DFT results

We ran evGW@r²SCAN on HgGaCl4 in P-1 (+2.4% uniaxial strain along [100]) and found that its calculated smallest direct gap is 6.072 eV.
When GaAlHgSe2Te2 in C2, no. 5 is calculated with MS0, the calculated smallest direct gap is 1.369 eV.
We ran HSE06 on Al2ZnO4 spinel ((111)-plane biaxial strain: +1.2%) and found that its calculated smallest direct gap is 5.688 eV, its hole mass (harmonic mean over directions) is 0.937 m_e, its energy relative to the unstrained cell is 3.848 meV/atom and its mean in-plane stress, positive in tension is 5.451 GPa.
We ran r²SCANh on InAl3BAs5 in Cm and found that its calculated smallest direct gap is 1.600 eV.
When α-N in Pa-3, no. 205 (starting from the Pa-3 structure) is calculated with rev-vdW-DF2, the calculated smallest direct gap is 7.226 eV. In the lab, N2 (Pa-3) shows an optical gap of 8.5 eV (film, 6 K, VUV absorption).
We ran HSE06 on KPH in P1 (+1.5% uniaxial strain along [100]) and found that its calculated smallest direct gap is 2.911 eV.
When Al2Se3S2 in Cm, no. 8 (lattice fixed to that of In2Se3S2) is calculated with HSE06+D3(BJ), the calculated smallest direct gap is 2.272 eV.
When Pb3BeS4 in I-42m, no. 121 is calculated with HSE03, the calculated smallest direct gap is 0.679 eV and the hole mass (harmonic mean over directions) is 0.466 m_e.
When GeSc2S4 in C2/m, no. 12 is calculated with HSE06, the calculated smallest direct gap is 1.815 eV.
When VCsN2 in Fd-3m, no. 227 (+1% strain along the [110] axis, no transverse cell relaxation) is calculated with r2SCAN, the calculated smallest direct gap is 0.753 eV.
When TaKF6 in R-3m, no. 166 is calculated with OFR2, the calculated smallest direct gap is 6.462 eV.
When CuKCs4O2Te in P4/mmm, no. 123 (lattice fixed to that of Cs4KCuO2Se) is calculated with HSE06, the calculated smallest direct gap is 2.118 eV.